First-principles data

compound  symmetry  system  method  remark  result  experiment
Ga4TeSe3  P-3m1  P-3m1 order with 0% unlike pairs  PET-MAD-S 1.6 (machine-learned potential)  doubtful: it includes the strain energy of another functional's geometry  heat of formation -0.61 eV atom⁻¹  -
Ni3Co4Fe  P-4m2  -  MACE-MPA-0 (machine-learned potential)  -  shear modulus (VRH average) 101.2 GPa; Hill Young's modulus EH 259.1 GPa; second-order elastic constant C11 273.3 GPa; second-order elastic constant C12 151.5 GPa; second-order elastic constant C13 157.8 GPa; second-order elastic constant C33 295.7 GPa  -
Mg4SeTe3  P3m1  under biaxial strain of -1% in the (0001) plane  PW91  -  volume per atom 32.6 Å^3/atom  -
SiGe  Imm2  -  PBEsol  -  incompressibility 81 GPa  -
W4Se7Te  Cm  under biaxial strain of +2.4% in the (100) plane  PBE+D3(BJ)  -  harmonic average of the effective mass of holes over crystal directions 0.772 mₑ; strain energy Es 15.22 meV per atom; mean in-plane stress (negative in compression) 4.845 GPa  -
PdPtGeSi  Pmn2_1  -  PBEsol  -  volume per atom 15.4 Å^3/atom  -
Pd3Co  P4/mmm  -  rSCAN  -  density of electronic states g(E) within roughly 0.2 eV on either side of the Fermi level 0.808 states/eV per atom; avg. Fermi velocity vF 3.574 10⁵ m/s; spin polarization near EF -63.31 %; maximum spin magnetic moment on a single atom 2.273 Bohr magnetons  Pd3Co (phase not stated): ordered moment = 1.92 μB (for Co, neutron diffraction)
rock salt barium selenide  Fm-3m  under biaxial strain of +2.4% in the (001) plane  r2SCAN  without LO-TO splitting  highest-frequency Γ mode without LO–TO splitting 116 cm-1  unstrained BaSe (Fm-3m): highest zone-centre phonon = 100 cm⁻¹ (infrared reflection TO mode)
KSrZrNbO6  P4/nmm  +0.75% biaxial strain in the (001) plane  PBEsol  doubtful  harmonic average of the effective mass of holes over crystal directions 1.593 mₑ  -
hcp niobium  -  -  PBEsol  -  volume per atom 18.0 Å^3/atom  Nb (Im-3m): volume = 18.07 Å³/atom (diffraction)
SnCuAg2  P2_1/m  under biaxial strain of -0.75% in the (010) plane  r2SCAN  -  theoretical energy band gap 0.00 eV  -
PtCrS4  P2/m  under uniaxial strain of -0.75% in the [001] direction  rev-vdW-DF2  -  d_max from S to its first coordination shell 2.410 Å; average transverse strain 0.246 %  -
W2Ti2C3N  Fmm2  -  PBE  -  density of electronic states g(E) within roughly 0.2 eV on either side of the Fermi level 0.742 states/eV per atom; spin polarization near EF 6.13 %; maximum spin magnetic moment on a single atom 0.135 Bohr magnetons  -
HfTiN2  P-6m2  -  PBEsol  -  heat of formation -1.85 eV atom⁻¹  -
Sc3SbSeTe5  Cm  -  PBEsol  -  ⟨d⟩ from the Sc site to its 6 NNs 2.902 Å  -
vacancy-ordered double perovskite rubidium hexabromoplatinate  Fm-3m  -  PBEsol  -  Poisson's ratio (Hill) 0.276; aggregate compressional wave velocity VP 2.138 km s⁻¹; transverse sound velocity vt of the polycrystalline aggregate 1.189 km s⁻¹; Debye characteristic temperature from elastic data 125.4 K  -
GaSc4YN6  Cm  under biaxial strain of -0.5% in the (100) plane  r2SCAN  -  unit-cell parameter a 10.23 Å; cell parameter along the b axis 4.536 Å; length of lattice vector c 6.410 Å; crystal density 4.991 g/cm3; average nearest-neighbor distance 2.187 Å; shortest N nearest-neighbour distance 2.146 Å  -
rock salt titanium nitride  Fm-3m  shear strain of +3.6% between the [110] and [001] directions  PBE  without LO-TO splitting  highest-frequency Γ mode without LO–TO splitting 510 cm-1  -
LaCe2O3  P-3m1  -  PBE  -  heat of formation -2.83 eV atom⁻¹  -
NiPt3Ge2Si2  Pm  under biaxial strain of -1.5% in the (001) plane  SevenNet-l3i5 (machine-learned potential)  -  volume per atom 15.2 Å^3/atom  -
TiHfSi4  Amm2  +3% biaxial (001) strain at constant perpendicular cell length  PBE  -  density of electronic states g(E) within roughly 0.2 eV on either side of the Fermi level 0.289 states/eV per atom; strain energy Es 28.20 meV per atom; mean in-plane stress (negative in compression) 9.216 GPa  -
GeSi4C5  P3m1  -  PBEsol  -  crystal density 3.820 g/cm3; average nearest-neighbor distance 1.893 Å; unit-cell parameter a 3.108 Å; length of lattice vector c 12.73 Å; ⟨d⟩ from the Ge site to its 4 NNs 1.944 Å  -
tetragonal cesium superoxide  -  under biaxial strain of +1% in the (001) plane  SevenNet-l3i5 (machine-learned potential)  -  strain energy Es 0.645 meV per atom; mean in-plane stress (negative in compression) 0.410 GPa  -
CuSn3  P63/mmc  -  PBE  doubtful  density of electronic states g(E) within roughly 0.2 eV on either side of the Fermi level 0.543 states/eV per atom  -